SevenNet-l3i5 (machine-learned potential) predicts that Ta7WCN5 (space group Amm2) has a wavenumber of the lowest-lying optical phonon at the Brillouin zone centre (negative if imaginary) of 78.23 cm^-1. Experiment gives unstrained ZnS (F-43m) a volume of 19.84 Å³/atom (diffraction). Stillinger-Weber (force field) predicts that zinc blende ZnS (uniaxial [001] strain of +0.8%) has a volume per atom of 19.8 Å³ per atom. As measured, Ni (Fm-3m) has a saturation moment per atom of 0.604 μB (fcc, 0 K). PBEsol gives cubic Ni (space group Fm-3m, No. 225) a magnetization M of 0.59 μB per atom. When unstrained CuI (P63mc) is measured, the volume is 28.51 Å³/atom (diffraction). GFN1-xTB (tight binding) gives wurtzite CuI (uniaxial [0001] strain of +3%) a volume per atom of 30.1 Å³ per atom. SevenNet-0 (machine-learned potential) gives TiSiN2O (space group Cm) an isotropic shear modulus μ (Hill approximation) of 58.37 GPa, a Hill Young's modulus E_H of 151.0 GPa, a ν (Hill average) of 0.293, a polycrystalline P-wave velocity of 8.196 km/s, a polycrystalline transverse sound velocity of 4.434 km/s and a θ_D from elastic constants of 619.9 K. optB86b-vdW predicts that HfZr4CN4 (space group R3m) (-3% biaxial strain in the (0001) plane) has a calculated VBM–CBM gap of 0.00 eV. r2SCAN gives LaScSi2O7 (space group C2) a conduction-band effective mass of 2.08 m0. MACE-MPA-0+D3(BJ) (machine-learned potential) gives Mg2Zn5O7 (space group R3m) (remark: without LO-TO splitting) an ω_max(Γ) of 588 cm^-1. AM05 predicts that trigonal K2LiFeF6 (space group P-3m1, No. 164) (remark: doubtful) has a harmonic mean of the directional hole effective masses of 8.176 m0. mBJ gives orthorhombic HfZrO4 (space group Pmmn, No. 59) ([100]–[001] shear strain: +2.25%) a calculated minimum direct energy gap of 5.292 eV. LDA predicts that cubic V2HfSi (space group Fm-3m, No. 225) (uniaxial [001] strain of +1%) (remark: doubtful) has a DOS near E_F (about ±0.2 eV) of 0.981 states/eV per atom and a ⟨v_F⟩ of 1.864 10⁵ m/s. GLLB-SC predicts that monoclinic NaLi3C2O6 (space group C2/m, No. 12) has a conduction-band effective mass of 0.83 m0. PBEsol predicts that rhombohedral Cd3MgS3Se (space group R3m, No. 160) has a static dielectric constant of 9.2. Experiment gives V2O5 (Pmmn) a smallest direct gap of 2.3 eV (powder, diffuse reflectance). LDA gives α-V2O5 (space group Pmmn, No. 59) (remark: doubtful: it relaxed to a cell whose proportions differ from the given one's by over 8%) a calculated minimum direct energy gap of 1.836 eV. r2SCAN+rVV10 gives Zr3Si4C3Ge4 (space group R3m) a volume per atom of 17.1 Å³ per atom. PBE+D3(BJ) gives monoclinic Hf3S4Se2 (space group Cm, No. 8) (-1% biaxial strain parallel to (010)) a volume per atom of 22.1 Å³ per atom. SevenNet-l3i5 (machine-learned potential) predicts that tetragonal Li2TaNbO6 (space group P4/m, No. 83) has an elastic tensor component C44 of 60.59 GPa, a ν (Hill average) of 0.235, a polycrystalline P-wave velocity of 7.005 km/s, a polycrystalline transverse sound velocity of 4.123 km/s and a θ_D from elastic constants of 598.4 K. PBE gives orthorhombic Au4In3Sn (space group Pmm2, No. 25) (+3% biaxial strain parallel to (010)) a longest Sn bond length in the first coordination shell of 3.297 Å. PBEsol predicts that cubic Sr3PCl3 (space group Pm-3m, No. 221) has a volume per atom of 30.1 Å³ per atom. PBE predicts that tetragonal LaLuO3 (space group I4/mcm, No. 140) (remark: doubtful) has a harmonic mean of the directional hole effective masses of 0.808 m0. BLYP predicts that orthorhombic HfWO4 (space group Cmmm, No. 65) (under biaxial strain of -1.5% in the (001) plane, other dimensions fixed) has a calculated VBM–CBM gap of 0.00 eV. PET-OMat-S (machine-learned potential) gives W3Mo5 (space group Cmm2) (+2.4% uniaxial strain along [100]) an energy difference ΔE with respect to the unstrained lattice of 10.14 meV atom⁻¹ and a uniaxial stress (+ tensile, − compressive) of 8.388 GPa. PBEsol predicts that KYPdO3 (space group Imm2) has a ΔE_f of -1.93 eV atom⁻¹. r2SCAN gives orthorhombic V3CB2 (space group Amm2, No. 38) a DOS near E_F (about ±0.4 eV) of 0.548 states/eV per atom. PBE gives rhombohedral ScGaAl2O6 (space group R3, No. 146) a conduction-band effective mass of 0.44 m0. rev-vdW-DF2 gives orthorhombic TiCoSi4 (space group F222, No. 22) (under 20 GPa pressure) a calculated VBM–CBM gap of 0.00 eV. PBEsol gives trigonal MgCdTe2 (space group P3m1, No. 156) (+1.5% biaxial strain parallel to (0001)) an energy difference ΔE with respect to the unstrained lattice of 2.924 meV atom⁻¹, an average in-plane stress (σ_xx + σ_yy)/2 (tensile > 0) of 0.966 GPa and a harmonic mean of the directional hole effective masses of 0.262 m0. PBE gives NaCl-type SrTe (+1.6% biaxial strain parallel to (001)) a wavenumber of the lowest-lying optical phonon at the Brillouin zone centre (negative if imaginary) of 107.8 cm^-1. LDA gives tetragonal GeP2Te4 (space group I-4m2, No. 119) (under 4 GPa pressure) a volume per atom of 23.6 Å³ per atom. PBEsol gives monoclinic In2PAs (space group C2, No. 5) a calculated VBM–CBM gap of 0.00 eV. PBE predicts that Mo3SSe4Te (space group Cm) (remark: doubtful: it includes the strain energy of another functional's geometry) has a ΔE_f of -0.58 eV atom⁻¹. LDA gives cubic Pd3In (space group Pm-3m, No. 221) (remark: doubtful: it includes the strain energy of another functional's geometry) a total energy with respect to the I4/mmm structure (form 1) of 26.47 meV atom⁻¹.